Computed values

Within GW (G0W0@HSE06), trigonal HfSn2PtS8 in P3m1 ((0001) in-plane biaxial strain of +1.2%) is found to have an onset of strong absorption (10 per μm) of 2.529 eV, a reflectance at 589 nm of 28.35 %, a refractive index at 589 nm of 3.278, an extinction coefficient at 589 nm of 0.003, a refractive index at 193 nm of 2.786 and an extinction coefficient at 193 nm of 1.828.
Within SCAN+rVV10, monoclinic GaVO4 in P2/c (at the lattice parameters of GaTaO4) is found to have an onset of strong absorption (10 per μm) of 2.249 eV, a reflectance at 589 nm of 31.16 %, a refractive index at 589 nm of 3.504, an extinction coefficient at 589 nm of 0.271, a refractive index at 193 nm of 2.084 and an extinction coefficient at 193 nm of 1.579.
Within HSE12s, monoclinic Cs2CdSbH in P21/m (at the lattice parameters of Cs2CdAsH) is found to have an onset of strong absorption (10 per μm) of 2.143 eV, a reflectance at 589 nm of 27.96 %, a refractive index at 589 nm of 3.197, an extinction coefficient at 589 nm of 0.370, a refractive index at 193 nm of 1.608 and an extinction coefficient at 193 nm of 1.391.
Ba3CdO4 in Amm2 was studied in r²SCAN, where its onset of strong absorption (10 per μm) equals 2.682 eV, its reflectance at 589 nm equals 15.60 %, its refractive index at 589 nm equals 2.278, its extinction coefficient at 589 nm equals 0.226, its refractive index at 193 nm equals 2.144 and its extinction coefficient at 193 nm equals 0.815.
Within r²SCAN, CdMg3O4 in Pmm2 is found to have an onset of strong absorption (10 per μm) of 3.494 eV, a reflectance at 589 nm of 9.724 %, a refractive index at 589 nm of 1.906, an extinction coefficient at 589 nm of 0.000, a refractive index at 193 nm of 1.904 and an extinction coefficient at 193 nm of 0.373.
Within PBEsol, monoclinic CaSiP2O8 in C2/c is found to have an onset of strong absorption (10 per μm) of 7.173 eV, a reflectance at 589 nm of 7.557 %, a refractive index at 589 nm of 1.758, an extinction coefficient at 589 nm of 0.000, a refractive index at 193 nm of 2.075 and an extinction coefficient at 193 nm of 0.010.
Within r2SCAN+rVV10, monoclinic ordered PbSe0.5Te0.5 in Cm is found to have an onset of strong absorption (10 per μm) of 1.549 eV, a reflectance at 589 nm of 53.60 %, a refractive index at 589 nm of 5.455, an extinction coefficient at 589 nm of 2.315, a refractive index at 193 nm of 0.758 and an extinction coefficient at 193 nm of 1.759.
Within DD-RSH-CAM, alpha-CO (under uniaxial strain of -3.6% in the [001] direction) is found to have an onset of strong absorption (10 per μm) of 12.95 eV, a reflectance at 589 nm of 1.554 %, a refractive index at 589 nm of 1.285, an extinction coefficient at 589 nm of 0.000, a refractive index at 193 nm of 1.316 and an extinction coefficient at 193 nm of 0.000. As measured, CO (P213) has a refractive index of 1.3 (film, at 632.8 nm, 20 K, laser interferometry).
Li2HfSSe2 in C2/m was studied in HSE06, where its onset of strong absorption (10 per μm) equals 2.824 eV, its reflectance at 589 nm equals 23.06 %, its refractive index at 589 nm equals 2.847, its extinction coefficient at 589 nm equals 0.052, its refractive index at 193 nm equals 2.423 and its extinction coefficient at 193 nm equals 1.552.
Within HSEsol, orthorhombic TaReTe4 in Pmma is found to have an onset of strong absorption (10 per μm) of 1.305 eV, a reflectance at 589 nm of 42.51 %, a refractive index at 589 nm of 4.462, an extinction coefficient at 589 nm of 1.101, a refractive index at 193 nm of 1.527 and an extinction coefficient at 193 nm of 2.367.
monoclinic MgTl2SiTeSe3 in Cm was studied in r²SCAN, where its onset of strong absorption (10 per μm) equals 2.566 eV, its reflectance at 589 nm equals 28.02 %, its refractive index at 589 nm equals 3.229, its extinction coefficient at 589 nm equals 0.245, its refractive index at 193 nm equals 1.719 and its extinction coefficient at 193 nm equals 2.047.
rhombohedral ordered Cd0.25Zn0.75O in R-3m ((0001) in-plane biaxial strain of -2%) was studied in r²SCAN, where its onset of strong absorption (10 per μm) equals 3.015 eV, its reflectance at 589 nm equals 17.34 %, its refractive index at 589 nm equals 2.426, its extinction coefficient at 589 nm equals 0.045, its refractive index at 193 nm equals 2.114 and its extinction coefficient at 193 nm equals 0.831.
Within LAK, monoclinic Ca5B3O9F in Cm (shear strain of +6.75% between the [100] and [010] directions) is found to have an onset of strong absorption (10 per μm) of 6.850 eV, a reflectance at 589 nm of 6.527 %, a refractive index at 589 nm of 1.686, an extinction coefficient at 589 nm of 0.000, a refractive index at 193 nm of 2.041 and an extinction coefficient at 193 nm of 0.089.
Within HSE06, monoclinic InLaGe2O7 in C2/m is found to have an onset of strong absorption (10 per μm) of 5.730 eV, a reflectance at 589 nm of 9.279 %, a refractive index at 589 nm of 1.876, an extinction coefficient at 589 nm of 0.000, a refractive index at 193 nm of 2.242 and an extinction coefficient at 193 nm of 0.273.
4H-SnS2 (+2% strain along [11-20], no Poisson relaxation) was studied in HSE06+D3, where its onset of strong absorption (10 per μm) equals 3.629 eV, its reflectance at 589 nm equals 20.38 %, its refractive index at 589 nm equals 2.646, its extinction coefficient at 589 nm equals 0.000, its refractive index at 193 nm equals 2.789 and its extinction coefficient at 193 nm equals 1.977. In the lab, unstrained SnS2 (P-3m1) shows a refractive index of 2.16 (at 589 nm, least principal value).
Cu2SO3 in P21/c (-0.8% biaxial strain in the (010) plane) was studied in PBEsol, where its onset of strong absorption (10 per μm) equals 2.178 eV, its reflectance at 589 nm equals 24.64 %, its refractive index at 589 nm equals 2.911, its extinction coefficient at 589 nm equals 0.395, its refractive index at 193 nm equals 1.867 and its extinction coefficient at 193 nm equals 0.857.